{"compound": "CrAl", "space_group": "Fd-3m, #227", "method": "WC", "largest local spin magnetic moment μ_spin [μ_B]": 1.277}
{"compound": "Rb₂InGaAs₂O", "space_group": "Cm, #8", "system": "at a pressure of 4 GPa", "method": "r2SCAN meta-GGA", "CBM effective mass [m₀]": 0.30}
{"compound": "LuNi2 Laves phase", "space_group": "Fd-3m", "system": "on the lattice of PuNi2", "method": "MACE-MPA-0 (machine-learned potential)", "Voigt–Reuss–Hill shear modulus [GPa]": 46.78, "Hill Young's modulus E_H [GPa]": 122.9, "C11 [GPa]": 158.0, "C12 [GPa]": 86.13, "C44 [GPa]": 55.80, "Poisson's ratio ν_H in the Hill approximation": 0.314}
{"compound": "manganese aluminium boride MAB phase", "space_group": "Cmmm, #65", "system": "+1.2% (001) biaxial strain", "method": "r2SCAN meta-GGA", "net spin moment [Bohr magnetons per atom]": 0.20}
{"compound": "RuN3O3Br", "space_group": "P63mc", "method": "PET-MAD-S 1.6+D3(BJ) (machine-learned potential)", "C44 [GPa]": 4.77, "Poisson's ratio ν_H in the Hill approximation": 0.227}
{"compound": "monostrontium ruthenate", "space_group": "Imma, #74", "system": "under biaxial strain of +2% in the (010) plane, other dimensions fixed", "method": "r2SCAN meta-GGA", "average nearest-neighbor distance ⟨d_NN⟩ [Å]": 2.114, "minimum first-shell distance around Ru [Å]": 1.989, "d_max from Ru to its first coordination shell [Å]": 2.030}
{"compound": "BaPdBiO6", "space_group": "P312", "method": "LAK", "electronic density of states near the Fermi level (within about 0.2 eV) [states/eV per atom]": 0.981}
{"compound": "C₁₆H₄Br₄N₄", "space_group": "P-1, #2", "system": "under biaxial strain of +3.6% in the (100) plane, other dimensions fixed", "method": "HSEsol", "calculated lowest direct bandgap [eV]": 2.410, "orientationally averaged effective hole mass (harmonic average) [m₀]": 1.912}
{"compound": "Li₂RaGeSe₄", "space_group": "I-42m, #121", "system": "uniaxial [100] strain of -1.6%", "method": "SOGGA", "calculated lowest direct bandgap [eV]": 1.277}
{"compound": "CoAg₅Al", "space_group": "I4mm, #107", "method": "GAM", "net spin moment [Bohr magnetons per atom]": 0.26}
{"compound": "BiO2", "space_group": "P42/mnm", "system": "started as rutile", "method": "HSE06 hybrid DFT", "electronic density of states near the Fermi level (within about 0.4 eV) [states/eV per atom]": 0.270}
{"compound": "Cs₂LiRhF₆", "space_group": "Fm-3m, #225", "method": "r2SCAN meta-GGA", "CBM effective mass [m₀]": 2.86}
{"compound": "NbPt₄Se₈Te₂", "space_group": "P3m1, #156", "system": "+2.4% (0001) biaxial strain", "method": "HSE06+D3(BJ)", "electronic density of states near the Fermi level (within about 0.4 eV) [states/eV per atom]": 0.274}
{"compound": "Sr₂WTiO₆", "space_group": "C2/m, #12", "method": "PBEsol+DMFT", "calculated band gap E_g [eV]": 0.00}
{"compound": "In₂AlP₂As", "space_group": "Cm, #8", "method": "r2SCAN-L", "formation energy [eV per atom]": -0.45}
{"compound": "hexagonal LiO", "space_group": "P63/mmc", "system": "-0.75% uniaxial strain along [1-100]", "method": "DD-r2SCANH", "calculated band gap E_g [eV]": 6.60, "lab value": "unstrained LiO (P63/mmc): optical gap 3.0 eV (powder, 295 K, UV/Vis diffuse reflectance)"}
{"compound": "Fe3Sn2", "space_group": "R-3m", "method": "mBEEF", "net spin moment [Bohr magnetons per atom]": 1.36, "lab value": "net moment 1.26 μB/atom (roughly, at 5 K, by magnetometry, on a single crystal)"}
{"compound": "BaCa3Rh6Cu2", "space_group": "R3m", "method": "r2SCAN meta-GGA", "density [g/cm3]": 7.741, "average nearest-neighbor distance ⟨d_NN⟩ [Å]": 2.762, "lattice parameter a [Å]": 5.401, "lattice parameter c [Å]": 25.53, "average distance from the Rh site to its 12 nearest neighbors [Å]": 2.899}
{"compound": "carbon dioxide-III", "space_group": "Cmce, #64", "system": "at a pressure of 2 GPa", "method": "r2SCAN+D4", "orientationally averaged effective hole mass (harmonic average) [m₀]": 2.330}
{"compound": "Hf₂Sn₃S₆Se₄", "space_group": "P3m1, #156", "system": "at a pressure of 3 GPa", "method": "HSE06+D3", "calculated lowest direct bandgap [eV]": 1.870, "orientationally averaged effective hole mass (harmonic average) [m₀]": 0.335}
{"compound": "C₁₂H₈N₂Te₄", "space_group": "P-1, #2", "system": "at a pressure of 2 GPa", "method": "r2SCAN+D3(BJ)", "average volume per atom [Å³ per atom]": 11.8}
{"compound": "PbZrN₂", "space_group": "R-3m, #166", "method": "r2SCAN meta-GGA", "average volume per atom [Å³ per atom]": 14.8}
{"compound": "IrCr₂SbO₈", "space_group": "Cmmm, #65", "method": "MACE-MPA-0 (machine-learned potential)", "remark": "without LO-TO splitting", "highest phonon wavenumber at q = 0 (without LO–TO splitting) [cm-1]": 725}
{"compound": "MgZnS₂", "space_group": "P3m1, #156", "method": "AFQMC", "cohesive energy [eV per atom]": 3.581}
{"compound": "Hf₄Ni", "space_group": "Ibam, #72", "method": "PET-OMat-S (machine-learned potential)", "K_0 [GPa]": 106}
{"compound": "dimagnesium silicide", "space_group": "Fm-3m, #225", "system": "uniaxial [111] strain of +1.6%", "method": "r2SCAN meta-GGA", "remark": "without LO-TO splitting", "highest phonon wavenumber at q = 0 (without LO–TO splitting) [cm-1]": 287, "lab value": "unstrained Mg2Si (Fm-3m): highest zone-centre phonon 266.9 cm⁻¹ (300 K, infrared-active TO mode)"}
{"compound": "TmCuGe", "space_group": "P63mc", "method": "DFT (PBEsol)", "lattice parameter a [Å]": 4.184, "lattice parameter c [Å]": 7.240, "density [g/cm3]": 9.233, "average nearest-neighbor distance ⟨d_NN⟩ [Å]": 2.599, "minimum first-shell distance around Cu [Å]": 2.424, "d_max from Cu to its first coordination shell [Å]": 2.424}
{"compound": "Ga2SeS", "space_group": "R3m", "system": "-1% biaxial strain in the (0001) plane", "method": "rev-vdW-DF2", "remark": "doubtful", "CBM effective mass [m₀]": 0.15}
{"compound": "CsHTe", "space_group": "P21/m", "method": "r2SCAN meta-GGA", "orientationally averaged effective hole mass (harmonic average) [m₀]": 0.847}
{"compound": "MgIn₂Se₂Te₂", "space_group": "C2, #5", "system": "-2.4% (001) biaxial strain", "method": "evGW0@r2SCAN", "calculated band gap E_g [eV]": 2.22}
{"compound": "Sr₂UNiO₆", "space_group": "Fm-3m, #225", "method": "r2SCAN+SOC", "net spin moment [Bohr magnetons per atom]": 0.20}
{"compound": "CdBi2S4", "space_group": "R-3m", "method": "rev-vdW-DF2", "K_0 [GPa]": 40}